First-principles data

With r²SCAN, we obtain for BaLaCoS4 [I4mm, No. 107] (remark: without LO-TO splitting) a top optical phonon of 414 cm⁻¹.
With HSE06, we obtain for In5Si [P2/m, No. 10] a density of states within about 0.4 eV of the Fermi level of 0.431 states/eV per atom.
Calculations on Ta2WMo2C5 [P3m1, No. 156] with r²SCAN yield a volume of 10.8 Å³ per atom.
Calculations on BaSr2CaSe4 [Cmmm, No. 65] (+1.5% biaxial strain in the (010) plane) with LDA yield a calculated smallest direct gap of 1.780 eV.
With EV93, we obtain for Rb2PbSe2O8 [R-3m, No. 166] a mean electron mass of 0.66 electron masses.
Calculations on TaNb3PN3 [Cm, No. 8] with MS0 yield a density of states within about 0.4 eV of the Fermi level of 0.111 states/eV per atom.
Calculations on CsK2Ac3Te6 [C2/m, No. 12] with HSE06 yield a volume of 43.6 Å³ per atom.
With PBEsol, we obtain for Y2Ni2Te [P-6m2, No. 187] (-2% biaxial strain in the (0001) plane) (remark: without LO-TO splitting) a top optical phonon of 293 cm⁻¹.
Calculations on ScAl3AsS3 [Immm] with r²SCAN (remark: doubtful: the cell and its end members may not have kept one structure) yield an energy of mixing from Sc4AsS3 and Al4AsS3 in the I4/mmm structure of 91.80 meV/atom.
Calculations on Sr2Cr3As2O2 [I-4m2, No. 119] (at 4 GPa) with HSE06 yield a density of states within about 0.2 eV of the Fermi level of 0.199 states/eV per atom, a spin polarisation near the Fermi level of 4.87 % and a largest spin moment on one atom of 3.644 μB. In experiments on Sr2Cr3As2O2 (I4/mmm) at ambient pressure, the ordered moment is 2.19 μB (for Cr, 4 K, neutron powder diffraction).
With r²SCAN, we obtain for MoGeO2 [R-3m, No. 166] (-2% uniaxial strain along [11-20]) a mean Fermi velocity of 6.471 10⁵ m/s, an energy relative to the unstrained cell of 2.633 meV/atom and a uniaxial stress, positive in tension of -4.286 GPa.
Calculations on La2Rh3Zn [R-3m, No. 166] with AM05+SOC yield a density of states within about 0.2 eV of the Fermi level of 0.488 states/eV per atom.
Calculations on TaNb3AsP3 [Pmm2, No. 25] with HISS+SOC yield a volume of 15.9 Å³ per atom.
Calculations on TlZnRhI6 [P312, No. 149] with r2SCAN-L yield a hole mass (harmonic mean over directions) of 2.208 m_e.
With PBEsol, we obtain for TiAuZnGa [Pmmm, No. 47] (remark: without LO-TO splitting) a top optical phonon of 268 cm⁻¹.
Calculations on B2CTe [I-42d, No. 122] with PBEsol yield an elastic constant C44 of 174.8 GPa, a Poisson's ratio (Hill average) of 0.175, a longitudinal speed of sound in a polycrystal of 7.871 km/s, a transverse speed of sound in a polycrystal of 4.940 km/s and an elastic Debye temperature of 720.8 K.